Calculated properties

At the r2SCAN meta-GGA level, Er(SeO$_{3}$)Cl in Pnma shows a mean atomic volume of 18.1 A^3/atom. Measurements on Er(SeO3)Cl (Pnma) find a volume of 17.99 Å³/atom (diffraction). At the r2SCAN meta-GGA level, Tl$_{2}$B$_{12}$H$_{12}$ in Fm$\bar{3}$ shows a mean atomic volume of 11.8 A^3/atom. At the r2SCAN meta-GGA level, AgZn2BO4 in I-42m shows a mean atomic volume of 10.4 A^3/atom. At the r2SCAN meta-GGA level, Al$_{5}$O$_{3}$N$_{3}$ in Pmm2 shows a mean atomic volume of 11.3 A^3/atom. According to r2SCAN+U+rVV10, FeCl2 in C2/m has a mean atomic volume of 21.6 A^3/atom. Experiment gives FeCl2 (R-3m) a volume of 21.91 Å³/atom (diffraction). According to r2SCAN meta-GGA, PbTi2O5 in Pmmn has a mean atomic volume of 13.8 A^3/atom. At the r2SCAN meta-GGA level, BaAl$_{4}$O$_{7}$ in C2/c shows a mean atomic volume of 13.8 A^3/atom. At the r2SCAN+U level, Ca(VO)$_{2}$(PO$_{4}$)$_{2}$ in Fdd2 shows a mean atomic volume of 11.1 A^3/atom. When it is measured, the volume is 11.15 Å³/atom (293 K, diffraction). At the r2SCAN meta-GGA level, Cu$_{2}$UO$_{2}$(PO$_{4}$)$_{2}$ in C2/m shows a mean atomic volume of 13.1 A^3/atom. At the r2SCAN+U level, SnMoF5 in C2/c shows a mean atomic volume of 15.2 A^3/atom. At the r2SCAN+rVV10 level, Ge3Te2Se in P-3m1 shows a mean atomic volume of 24.6 A^3/atom. At the r2SCAN meta-GGA level, orthorhombic LaScO3 in Pnma shows a mean atomic volume of 13.3 A^3/atom. In experiments on it, the volume is 13.31 Å³/atom (diffraction). At the r2SCAN meta-GGA level, Na2BeB2O5 in C2/c shows a mean atomic volume of 10.3 A^3/atom. In experiments on it, the volume is 10.51 Å³/atom (293 K, diffraction). According to r2SCAN meta-GGA, CuAlSiSe$_{4}$ in I$\bar{4}$ has a mean atomic volume of 23.2 A^3/atom. At the r2SCAN+rVV10 level, LaBi$_{5}$O$_{9}$ in Cm shows a mean atomic volume of 16.5 A^3/atom. According to r2SCAN meta-GGA, Ba$_{2}$MoO$_{3}$F$_{4}$ in Cc has a mean atomic volume of 15.7 A^3/atom. According to r2SCAN meta-GGA, YCuZnP$_{2}$ in P3m1 has a mean atomic volume of 17.7 A^3/atom. According to r2SCAN+rVV10, Bi$_{4}$GeS$_{7}$ in Cm has a mean atomic volume of 24.7 A^3/atom. According to r2SCAN meta-GGA, Pt$_{3}$O$_{4}$ in Pm$\bar{3}$n has a mean atomic volume of 12.5 A^3/atom. According to r2SCAN meta-GGA, LiScPtGe in F$\bar{4}$3m has a mean atomic volume of 15.3 A^3/atom. At the r2SCAN meta-GGA level, TlBS$_{3}$ in P2$_{1}$/c shows a mean atomic volume of 22.1 A^3/atom. When it is measured, the volume is 21.44 Å³/atom (diffraction). At the r2SCAN+rVV10 level, CuS$_{2}$F in C222$_{1}$ shows a mean atomic volume of 15.7 A^3/atom. At the r2SCAN meta-GGA level, Pr$_{2}$Sn$_{2}$O$_{7}$ pyrochlore shows a mean atomic volume of 13.8 A^3/atom. According to r2SCAN+rVV10, matlockite-type BaBrF in P4/nmm has a mean atomic volume of 24.9 A^3/atom. In the lab, it shows a volume of 25.20 Å³/atom (diffraction).